Crystal & Symmetry & System & Theory & Remark & Result & experiment \\
\hline
Pd1 Si2 Ti1 & P2₁/m & - & DFT-PBEsol & - & average volume per atom 14.7 A^3/atom & - \\
Ga3As2Sb & P3m1 & (11-20) surface, 8.4 Å film & LAK & doubtful: it includes the strain energy of another functional's geometry & surface energy γ 0.57 J m⁻² & - \\
α-Al2O3 & R-3c & N substituting for O, 1 in 24 & DFT-PBE & - & substitution energy 5.50 eV & - \\
In2AlP3 & Cc & - & DFT (LDA) & - & formation energy from the elements -0.35 eV atom⁻¹ & - \\
ceria (CeO₂) & - & - & DFT-PBE & - & average volume per atom 13.6 A^3/atom & volume 13.19 Å³/atom (295 K, diffraction) \\
Cu2 O1 & Cmme & N dopant on an O site, 25% N doping, +2.4% biaxial strain in the (110) plane & PBE+D3(BJ) & - & theoretical largest Eg near the Fermi energy 0.619 eV; theoretical HOMO-LUMO gap 0.000 eV & undoped Cu2 O1 (Pn-3m): band gap 2.1 eV (direct) \\
InGa3Se3S & P3m1 & neutral In-on-Se antisite (site 3 of 3), 32-atom cell & PBE+D3(BJ) & doubtful: the moment doesn't fit the electron count, so bands are partly filled on this k-mesh & total magnetization of the cell 0.556 μ_B; largest local spin magnetic moment μ_spin 0.076 μ_B & - \\
Co8 Ta1 Ti2 W1 & P3m1 & - & EAM (force field) & - & bulk modulus 183 GPa & - \\